DFT results

At the r2SCAN level, LiRhS₂ (No. 164) shows a calculated band gap of 1.08 eV.

At the r2SCAN level, Li₄P (No. 141) shows a formation energy of -0.48 eV/atom.

According to r2SCAN+rVV10, with polar phonons by Feynman's polaron, defect chalcopyrite HgGa2Se4 (I-4) has a mass of the electrons' large polaron of 0.151 mₑ and a mass of the holes' large polaron of 0.695 mₑ.

When Mo3Si (Pm-3n) is measured, the formation enthalpy is -118.4 kJ/mol (298 K, thermochemical tables). At the r2SCAN level, Cr3Si-type Mo₃Si shows a formation energy of -0.33 eV/atom.

According to r2SCAN+rVV10, LiGaSnS₄ (No. 82) has a magnetic moment of 0.00 μB/atom.

As measured, PbF2 (phase not stated) has a density of 8.37 g/cm³ (293 K) and a cohesive energy of 3.51 eV per atom (heats of formation). According to r2SCAN, PbF2 (P-62m) has a density of 8.75 g/cm³, an energy above competing phases of 19 meV/atom and a cohesive energy of 4.06 eV/atom.

At the r2SCAN level, Pt(CN)₂ (No. 38) shows a magnetic moment of 0.00 μB/atom.

At the HSE06 level, Ag₂TiO₃ (No. 12) shows a calculated band gap of 2.40 eV.